Calculated properties

Task: estimate the DFT (PBEsol) result for a neutral missing tin atom (site 1 of 3) in Ba2Pd3AuSn4 (space group P-4m2) (30-atom supercell).
Answer: density of states within about 0.4 eV of the Fermi level 0.571 states/eV per atom

Measurements on undoped LaVO4 (monoclinic monazite, P21/c) find a band gap of 3.4 eV (powder, 300 K, diffuse reflectance).
Q: What does hybrid DFT (HSE06) give for a gallium-for-vanadium substitution in t-lanthanum vanadate (substitution level 1/6)?
A: The computed widest gap near the Fermi level is 3.919 eV, the computed gap between filled and empty levels is 0.000 eV, the net spin moment of the cell is 2 μB and the largest spin moment on one atom is 0.438 μB.

Task: estimate the r²SCAN+SOC result for the CaTl3 (111) surface (space group Pm-3m) (slab thickness = 22.0 Å).
Answer: density of states within about 0.2 eV of the Fermi level 0.479 states/eV per atom

Task: estimate the optB88-vdW result for neutral interstitial tantalum in TaBSe (space group R-3m) (24-atom supercell).
Answer: density of states within about 0.4 eV of the Fermi level 0.418 states/eV per atom

Task: estimate the r²SCAN+rVV10 result for a nanosheet of SnPtSe4 (space group C2/m) (3L).
Answer: cleavage energy 0.30 J/m²

Task: estimate the rev-vdW-DF2 result for a magnesium-for-calcium substitution in Ca2Rh3Pt (space group R-3m) (substitution level 1/8).
Answer: density of states within about 0.4 eV of the Fermi level 0.842 states/eV per atom

Q: What does HSE03 give for the SrCu2SiS4 (100) surface (space group I-42m) (slab thickness = 6.1 Å)?
A: The electron affinity is 3.26 eV.

Q: What does DFT (r2SCAN) give for the (110) surface of YIrGe (space group Pnma) (7.2 Å film)?
A: The mean distance to the nearest neighbour is 2.566 Å, the distance between the film's outermost nuclei is 6.485 Å and the shortest distance between two atoms is 2.343 Å.